{"compound": "HfZr2NbO8", "space_group": "Pmm2", "method": "MACE-MPA-0 (machine-learned potential)", "remark": "without LO-TO splitting", "highest optical phonon frequency at Γ [cm⁻¹]": 646}
{"compound": "CoF6Ti", "space_group": "Fm-3m", "system": "biaxially strained by -3% in the (001) plane", "method": "r²SCAN", "remark": "not the ground state; doubtful: the cells may be in different spin or electronic states, so their differences needn't come from the stated change", "E(ε) − E(0) [meV atom⁻¹]": -22.71}
{"compound": "Se8W3Zr", "space_group": "Pmm2", "system": "under uniaxial strain of -1% in the [001] direction", "method": "GFN1-xTB (tight binding)", "computed Eg [eV]": 0.00}
{"compound": "AlB2Fe2", "space_group": "Cmmm", "experiment": "ordered moment 1.3 μB (for Fe, 8 K, neutron powder diffraction)", "method": "LDA (VWN)", "electronic density of states near the Fermi level (within about 0.2 eV) [states/eV per atom]": 0.583, "spin polarization near the Fermi level [%]": -10.15, "maximum site-projected spin moment [μB]": 1.173}